First-principles data

* Ba₂SbAsO₆ [Fm3̄m]: DD-PBE0 theoretical energy gap 1.51 eV
* CsCl-type PdAl, shear strain of +1.12% between the [110] and [001] directions: HSEsol theoretical energy gap 0.00 eV
* MoHgInF₆ [P312], at the lattice parameters of MoZnInF₆: HISS theoretical energy gap 2.56 eV
* 3R-NbS2 [R3m], -0.5% biaxial strain in the (0001) plane: HSEsol theoretical energy gap 0.00 eV; vs measured: unstrained NbS2 (2H, P63/mmc): band gap 0 eV (a metal, no gap)
* CoPtGe₂Si₂ [R3̄m], at the lattice parameters of CoNiGe₂Si₂: r2SCAN+rVV10 theoretical energy gap 0.00 eV
* Sr₂LaFe₂RuO₉ [P3̄m1]: HSE (remark: doubtful) theoretical energy gap 1.05 eV
* cubic antiperovskite Sr₃PbO, (110) in-plane biaxial strain of +2%, no out-of-plane cell relaxation: vdW-DF2 theoretical energy gap 0.00 eV
* La2W4PbSiGe2C2 [I4mm]: rev-vdW-DF2 theoretical energy gap 0.00 eV
* rutile HfO2 [P42/mnm]: HSE theoretical energy gap 5.61 eV; vs measured: HfO2 (monoclinic, P21/c): band gap 5.8 eV
* Pb₂CdS₃ [Cmcm]: HSE theoretical energy gap 1.10 eV
* WGa [Cmcm]: HSE theoretical energy gap 0.00 eV
* MgSnSe₂ [R3̄m], 2 GPa: HSE theoretical energy gap 0.37 eV
* Sr3SiO [Imma]: GGA-PBEsol (remark: doubtful: the gap is so narrow that the bands may be crossed or inverted) theoretical energy gap 0.07 eV; vs measured: Sr3SiO (Pnma): band gap 0.84 eV (powder, diffuse reflectance)
* Hg4MgS5 [R-3m]: DFT-LDA theoretical energy gap 0.00 eV
* Ga2AlPSb2 [Imm2]: GGA-PBEsol theoretical energy gap 0.20 eV
* CdGa₄P₄Se [R3m], at the lattice parameters of CdAl₄P₄Se: M08-HX theoretical energy gap 4.22 eV